Computed values

| Formula | Space group | Case | measured | Functional | Remark | Result |
|---|---|---|---|---|---|---|
| (010) monoclinic As$_2$GaIn$_3$Sb$_2$ surface | Cm | 4.4 Å slab | - | GGA-PBEsol | - | E$_{vac}$ − E$_{VBM}$ 4.97 eV |
| (0001) hcp Ag surface | P6$_3$/mmc | 11.8 Å slab | Ag (Fm-3m): mean surface energy 1.14 J/m² (crystal-vapor) | WC | - | surface energy per unit area 0.99 J m-2 |
| (001) orthorhombic HfPdSi surface | Pnma | 11.4 Å slab | - | GGA-PBE | - | work function 3.83 eV |
| monoclinic AlBP$_2$ | C2/m | point defect C$_{\mathrm{P}}$ (next to 1 Al, 2 B and 1 P), 1 out of 24 | - | r²SCAN+rVV10 | - | energy of substitution 2.09 eV |
| AgSe | F-43m | (110) surface, 14.8 Å film | - | revPBE+D3(BJ) | - | calculated electronic band gap 0.00 eV |
| WMoSe3Te | P3m1 | neutral Mo vacancy (next to 6 Se), 36-atom cell, from the pure elements | - | PBE+D3(BJ) | - | formation energy E$_f$ 5.36 eV |
| (110) tetragonal Au$_2$NiPd surface | P4/mmm | 6.2 Å slab | - | GGA-PBE | - | work function 5.16 eV |
| hexagonal AuMgY | P-62m | - | - | GGA-PBEsol | - | DOS near E$_F$ (about ±0.4 eV) 0.799 states/eV per atom |
| Ti3CrN4 | P4/mmm | S substituting for N (next to 1 Cr and 5 Ti), 1 in 16 | - | GGA-PBEsol | - | energy of substitution 2.96 eV |
| tetragonal Co$_2$FeNi | P4/mmm | - | - | PET-OMat-S (machine-learned potential) | - | formation enthalpy -0.03 eV/atom |
| Cd2Hg3ZnTe6 | Cm | (010) surface, 20.2 Å film | - | LDA | - | electron affinity 4.55 eV |
| (010) monoclinic Ga$_2$S$_3$ surface | Cc | 6.4 Å slab | - | CHGNet 0.3.0 (machine-learned potential) | - | surface energy per unit area 0.15 J m-2 |
| Nb2S5 | Pmmn | (010) surface, 7.5 Å film | - | PET-OMAD-S (machine-learned potential) | - | surface energy per unit area 0.60 J m-2 |
| α-MoSi2 | I4/mmm | Ga substituting for Si, 1 in 18 | - | GGA-PBE | - | lattice parameter a 3.219 Å; unit cell dimension c 7.925 Å; ⟨d$_{NN}$⟩ (dopant site, 10-fold coordination) 2.660 Å; lattice volume change on a per-atom basis 0.750 % |
| hexagonal BN | P-6m2 | nanosheet, 4 layers thick | - | rev-vdW-DF2 | - | mean nearest-neighbour (NN) spacing 1.449 Å; vertical distance between the top and bottom atoms 9.795 Å; average spacing between neighboring layers 3.265 Å |
| CdCl$_2$ | - | nanosheet | - | HSE06@PBE | - | E$_{vac}$ − E$_{VBM}$ 8.94 eV |
| orthorhombic CNNb$_2$ | Imm2 | point defect V$_{\mathrm{Nb}}^{×}$, simulation box of 32 atoms | - | r²SCAN | - | DOS near E$_F$ (about ±0.4 eV) 0.436 states/eV per atom |
| (11-20) trigonal ordered Ga$_{0.5}$Al$_{0.5}$N surface | P3m1 | 9.4 Å slab | - | GGA-PBEsol | - | E$_{vac}$ − E$_{VBM}$ 5.87 eV |
| Al6P5N | P31m | neutral N interstitial, 36-atom cell, from the pure elements | - | rSCAN | doubtful: it includes the strain energy of another functional's geometry | formation energy E$_f$ 1.06 eV |
| rhombohedral PdRuSi$_4$ | R-3m | point defect V$_{\mathrm{Si}}^{×}$ (4-fold site), 24-site supercell, all Δμ = 0 relative to the elemental phases | - | GGA-PBE | - | formation energy E$_f$ 0.98 eV |
| triclinic As$_3$Ga$_2$In$_4$P$_3$ | P1 | point defect V$_{\mathrm{In}}^{×}$ (site 4 of 4), simulation box of 24 atoms | - | r²SCAN | doubtful: the moment doesn't fit the electron count, so bands are partly filled on this k-mesh | M$_{tot}$ per cell 1.556 μB; largest local spin magnetic moment μ$_{spin}$ 0.278 μB |
| rhombohedral ordered Mg$_{0.5}$Zn$_{0.5}$O | R3m | point defect Li$_{\mathrm{Mg}}$, 25% lithium-substituted, +0.8% equibiaxial strain in (0001) ∥ cubic {111} | - | GGA-PBE | - | M$_{tot}$ per cell 0.903 μB; largest local spin magnetic moment μ$_{spin}$ 0.218 μB |
| monoclinic AlB$_5$N$_8$Sc$_2$ | Cm | - | - | r²SCAN | - | crystal density 3.303 g/cm³; mean nearest-neighbour (NN) spacing 1.566 Å; lattice parameter a 10.05 Å; cell parameter along the b axis 5.607 Å; unit cell dimension c 5.090 Å; conventional unit cell angle β 97.35 ° |
| monoclinic ordered Cd$_{0.25}$Zn$_{0.75}$O | Cm | - | - | GGA-PBEsol | - | average volume per atom 12.9 Å^3/atom |
| (010) orthorhombic PRu$_2$ surface | Pnma | 3.8 Å slab | - | GGA-PBE | - | work function 4.75 eV |
| K2PdCl6 | Fm-3m | (111) surface, 23.0 Å film | - | r²SCAN | doubtful: it includes the strain energy of another functional's geometry | surface energy per unit area 0.10 J m-2 |
| tetragonal O$_2$Ru | P4$_2$/mnm | - | band gap 0 eV (a metal, no gap) | GGA-PBE | - | calculated electronic band gap 0.00 eV |
| Cs3KAg4Ti2Te8 | Amm2 | - | - | r²SCAN | - | average volume per atom 35.9 Å^3/atom |
| orthorhombic Al$_4$CoNiPt$_2$ | Amm2 | with +1.5% equibiaxial strain parallel to (001) in the ordered crystal's frame | - | GGA-PBEsol | - | lattice parameter a 4.331 Å; cell parameter along the b axis 5.698 Å; unit cell dimension c 8.551 Å |
| wurtzite GaN | P63mc | (10-10) surface, 8.4 Å film | electron affinity 4.06 eV ((10-10) face, scanning tunnelling spectroscopy in vacuum) | GGA-PBE | - | electron affinity 4.16 eV |
| ordered Hf$_{0.75}$Ti$_{0.25}$Se$_2$ | - | nanosheet | - | GGA-PBE | - | electron affinity 5.29 eV |
| trigonal LiSbTe$_2$ | P-3m1 | point defect Sb$_{\mathrm{Te}}^{×}$, 36-site supercell, all Δμ = 0 relative to the elemental phases | - | rev-vdW-DF2 | doubtful | formation energy E$_f$ 0.76 eV |